Computed values

Formula; Symmetry; System; expt.; Functional; Result
KAgC2N2; R-3m; -3% uniaxial strain along [1-100], other dimensions held; -; DD-RSH-CAM; computed smallest direct gap 7.116 eV
rhombohedral Ba₂SrCu₃As₃; R32, rhombohedral; R32 order with 58% unlike pairs; -; r2SCAN; volume 24.2 Å³ per atom
tetragonal CSi₇; I4̄2m, tetragonal; -; -; CHGNet 0.3.0 (machine-learned potential); volume 17.3 Å³ per atom
monoclinic HfZr₂S₃Se₃; Cm, monoclinic; -; -; PET-OMat-S+D3(BJ) (machine-learned potential); volume 23.1 Å³ per atom
cadmium germanium phosphide chalcopyrite; -; -; volume = 22.15 Å³/atom (diffraction); r2SCAN; volume 22.5 Å³ per atom
triclinic Pt₇Ni₄; P1̄, triclinic; -1% biaxial strain in the (010) plane; -; PBEsol; "density of states within about 0.4 eV of the Fermi level 1.492 states/eV per atom; spin polarisation near the Fermi level -30.59 %; largest spin moment on one atom 0.689 μB; energy relative to the unstrained cell 3.111 meV/atom; mean in-plane stress, positive in tension -3.580 GPa"
Pt5ZnSi; P4/mmm; -; -; r2SCAN; volume 15.1 Å³ per atom
tetragonal PbPd₆Bi; P4/mmm, tetragonal; on the lattice of TiPd6Bi; -; LDA; computed band gap 0.00 eV